compound & symmetry & functional & theoretical band gap [eV] & lab value \\
\hline
Au$_{3}$AgS$_{2}$ & R$\bar{3}$m & r²SCAN+rVV10 & 1.85 & - \\
LiAgNb2O6 & R3 & r²SCAN+rVV10 & 2.53 & - \\
Ba$_{2}$O$_{2}$F$_{2}$ & C2/m & HSE06 & 4.48 & - \\
MgRb$_{2}$SiO$_{4}$ & I$\bar{4}$ & r2SCAN & 4.72 & - \\
Rb2UO4 & I4/mmm & HSE06 & 3.80 & - \\
InScRb$_{2}$O$_{4}$ & I$\bar{4}$ & HSE06 & 4.45 & - \\
In$_{3}$AgSe$_{5}$ & C222 & r²SCAN+rVV10 & 0.52 & - \\
Ga$_{4}$GeSiTe$_{2}$ & P$\bar{4}$2c & HSE06 & 1.11 & - \\
AlSrSbTe & P3m1 & r2SCAN & 1.17 & - \\
Cd$_{2}$SrSbAs & P2$_{1}$/m & HSE06 & 0.67 & - \\
Mg$_{2}$SnCN$_{4}$ & I$\bar{4}$m2 & HSE06 & 3.02 & - \\
HgRb$_{6}$Se$_{4}$ & P6$_{3}$mc & HSE06 & 2.19 & - \\
PdBiS & P2$_{1}$3 & r2SCAN & 0.00 & - \\
SrGeS$_{2}$ & P2$_{1}$/c & r²SCANh & 2.32 & - \\
α-GaLiO$_{2}$ & R$\bar{3}$m & evGW0 & 7.16 & GaLiO2 (Pna21): band gap 5.6 eV (powder, optical band gap) \\
Sn$_{3}$InBa & I4mm & r2SCAN & 0.00 & - \\